Computed values

With PBEsol, we obtain for the Hf-Rh-Ga compound HfRh$_6$Ga (space group P4/mmm) a density of states N(E) averaged over approximately E$_F$ ± 0.2 eV of 0.825 states/eV per atom, a Hill-averaged shear modulus G$_H$ of 100.7 GPa, a Young's modulus E in the Hill approximation of 265.8 GPa, a C$_{11}$ of 407.1 GPa, a C$_{12}$ of 121.9 GPa and a C$_{13}$ of 204.9 GPa. Calculations on MgTaZn (space group P4/nmm) with r2SCAN+SOC yield a density of states N(E) averaged over approximately E$_F$ ± 0.2 eV of 0.444 states/eV per atom. With LDA (VWN), we obtain for the Ta-Rh-Ir compound TaRhIr$_2$ (space group P4/mmm) (fixed TaRhNi$_2$ cell) a density of states N(E) averaged over approximately E$_F$ ± 0.2 eV of 0.348 states/eV per atom and an average v$_F$ of 6.948 10⁵ m/s. With HSE06, we obtain for the Y-Ni-Al compound YNiAl$_2$ (space group Cmcm) (remark: doubtful: the average over energy may be far from the value at the Fermi level itself, and can even change the other way) a density of states N(E) averaged over approximately E$_F$ ± 0.2 eV of 0.333 states/eV per atom. With rVV10, we obtain for V3S2Se4 (space group P-3m1) (on the lattice of Sn3S2Se4) a density of states N(E) averaged over approximately E$_F$ ± 0.2 eV of 1.281 states/eV per atom, a DOS spin polarization near E$_F$ of 85.16 % and a maximum local spin moment of 1.443 Bohr magnetons. With PBEsol, we obtain for the Ir-Pd-Zn compound Ir$_2$PdZn$_3$ (space group Cmmm) a density of states N(E) averaged over approximately E$_F$ ± 0.2 eV of 0.460 states/eV per atom, a Hill-averaged shear modulus G$_H$ of 84.37 GPa, a Young's modulus E in the Hill approximation of 223.7 GPa, a Poisson's ratio (Voigt–Reuss–Hill average) of 0.326, a v$_L$ (polycrystal) of 4.803 km/s and a transverse elastic wave velocity in the polycrystal of 2.443 km/s. With LDA, we obtain for the Ta-W-Ru compound Ta$_3$W$_2$Ru (space group P3m1) a density of states N(E) averaged over approximately E$_F$ ± 0.2 eV of 0.512 states/eV per atom. Calculations on the Pd-In-Ti compound Pd$_2$InTi (space group P4/mmm) with HISS yield a density of states N(E) averaged over approximately E$_F$ ± 0.2 eV of 0.268 states/eV per atom and an average v$_F$ of 6.091 10⁵ m/s. Calculations on the Au-In-Sn compound AuIn$_2$Sn (space group I-4m2) with r²SCAN yield a density of states N(E) averaged over approximately E$_F$ ± 0.2 eV of 0.393 states/eV per atom, an average v$_F$ of 12.71 10⁵ m/s, a free-carrier plasma energy averaged over all directions of 8.859 eV, a Drude plasma frequency for light polarized in the basal plane of 8.935 eV, an ω$_p$ ∥ c of 8.707 eV and a direction-averaged resistivity scaling figure of merit (ρ$_{0λ}$) of 8.807 10⁻¹⁶ Ω m². With HSE06, we obtain for the yttrium nitride Y$_2$N (space group P-3m1) a density of states N(E) averaged over approximately E$_F$ ± 0.2 eV of 0.817 states/eV per atom and an average v$_F$ of 3.065 10⁵ m/s. With PBEsol, we obtain for Au (space group Fm-3m) (+1.5% uniaxial strain along [111]) a density of states N(E) averaged over approximately E$_F$ ± 0.2 eV of 0.285 states/eV per atom, an average v$_F$ of 13.36 10⁵ m/s, a free-carrier plasma energy averaged over all directions of 8.943 eV, a Drude plasma frequency for light polarized in the basal plane of 8.982 eV, an ω$_p$ ∥ c of 8.865 eV and a direction-averaged resistivity scaling figure of merit (ρ$_{0λ}$) of 8.355 10⁻¹⁶ Ω m². Experimentally, unstrained Au (Fm-3m) has a plasma energy of 9.1 eV (Drude plasma energy), a plasma energy of 9.03 eV (Drude fit by eye to infrared optical constants) and a plasma energy of 9.03 eV (by Drude fit to optical constants). With LDA, we obtain for La2Ni3Ge (space group P-6m2) (+0.5% biaxial strain in the (0001) plane) a density of states N(E) averaged over approximately E$_F$ ± 0.2 eV of 0.646 states/eV per atom, a strain energy E$_s$ of 0.544 meV per atom and an average in-plane stress (tensile positive) of 0.933 GPa. Calculations on A15 V3Sn (space group Pm-3n) with HSE12 yield a density of states N(E) averaged over approximately E$_F$ ± 0.2 eV of 0.575 states/eV per atom. Calculations on the Li-Rh-Al compound LiRh$_2$Al (space group Fm-3m) (fixed MnRh$_2$Al cell) with r²SCAN yield a density of states N(E) averaged over approximately E$_F$ ± 0.2 eV of 0.619 states/eV per atom and an average v$_F$ of 6.013 10⁵ m/s. With r²SCAN, we obtain for Ti$_2$InC MAX phase (+2.4% isotropic strain within the (10-10) plane) a density of states N(E) averaged over approximately E$_F$ ± 0.2 eV of 0.303 states/eV per atom, a strain energy E$_s$ of 15.92 meV per atom and an average in-plane stress (tensile positive) of 6.780 GPa. With HSE12s, we obtain for the tantalum titanium antimonide TaTiSb (space group P4/nmm) a density of states N(E) averaged over approximately E$_F$ ± 0.2 eV of 0.529 states/eV per atom.